DFT results

DFT-PBEsol predicts that Pt₃C (R3̄c) has an average volume per atom of 13.2 A^3/atom. DFT (LDA) predicts that K₂NaLiS₂ (P4̄m2) has an average volume per atom of 22.0 A^3/atom. SevenNet-0 (machine-learned potential) predicts that Li₇TaO₆ (R3) (under biaxial strain of -0.75% in the (112̄0) plane) has an average volume per atom of 9.5 A^3/atom. DFT-PBEsol predicts that Sc₂VC₂ (C2/c) has an average volume per atom of 13.2 A^3/atom. DFT (r2SCAN) predicts that Y₂AgAuTe (Amm2) has an average volume per atom of 26.6 A^3/atom. DFT-PBEsol predicts that Ga₂Al₂N₃P (P3m1) (+2.4% strain applied along the [11̄00] axis) has an average volume per atom of 13.0 A^3/atom. SOGGA predicts that Al₅P₃BiSb (R3m) has an average volume per atom of 23.8 A^3/atom. r²SCAN+D3(BJ)+SOC predicts that TiGaTa₂C₄ (P2/m) has an average volume per atom of 10.7 A^3/atom. DFT (r2SCAN) gives Ni2Al3 (I4/mmm) an average volume per atom of 12.5 A^3/atom. PET-OMat-S (machine-learned potential) predicts that BaZrV₂O₈ (P3̄m1) has an average volume per atom of 17.5 A^3/atom. DFT-PBEsol predicts that NiAsS (Pmn2₁) has an average volume per atom of 15.2 A^3/atom. In the lab, NiAsS (P213) shows a volume of 15.28 Å³/atom (diffraction). SevenNet-l3i5 (machine-learned potential) gives HfGeSe₄ (I4₁/a) an average volume per atom of 23.6 A^3/atom. DFT-PBEsol predicts that MgPb₂Se₃ (P3̄m1) (under biaxial strain of -1.2% in the (0001) plane) has an average volume per atom of 25.4 A^3/atom. r²SCAN+rVV10 predicts that MgCu₂B₂ (I4/mmm) has an average volume per atom of 10.5 A^3/atom. optB88-vdW predicts that MgSc₃Pt₂ (P4/mmm) has an average volume per atom of 19.2 A^3/atom. hybrid DFT (HSE06) gives BaZnTe₂O₇ (Ama2) an average volume per atom of 14.3 A^3/atom. In experiments on it, the volume is 14.12 Å³/atom (296 K, diffraction).